hexagonal Co5Ni2SiGe3 (P-6m2) (under an applied pressure of 12 GPa) was studied in GGA-PBEsol, where its average DOS within approximately ±0.4 eV of the Fermi level equals 0.835 states/eV per atom, its spin polarisation near the Fermi level equals -21.13 % and its largest atomic spin magnetic moment equals 0.696 Bohr magnetons.

Within SCAN, trigonal Rb2SnF6 (P-3m1) is found to have a calculated minimum direct band gap of 5.993 eV.

TaZrTe4 (P2/m) was studied in PW91 (remark: doubtful: it includes the strain energy of another functional's geometry), where its E_form equals -0.6 eV/atom.

Experimentally, Li2S (Fm-3m) has a highest zone-centre phonon of 373 cm⁻¹ (powder, Raman spectroscopy). antifluorite Li2S (Fm-3m) was studied in PBE+D3 (remark: without LO-TO splitting), where its highest phonon wavenumber at q = 0 (without LO–TO splitting) equals 414 cm-1.

orthorhombic InB5N3P3 (Amm2) was studied in PET-OMat-S+D3(BJ) (machine-learned potential), where its average volume per atom equals 13 Å³ per atom.

Within r2SCAN meta-GGA, FeCo3 (P-6m2) is found to have a calculated VBM–CBM gap of 0.0 eV.

cubic Li3Cd (Fm-3m) was studied in PET-MAD-S 1.6 (machine-learned potential) (remark: without LO-TO splitting), where its highest phonon wavenumber at q = 0 (without LO–TO splitting) equals 348 cm-1.

InGa4AlP6 (P3m1) was studied in MACE-MPA-0 (machine-learned potential), where its C44 equals 33.96 GPa.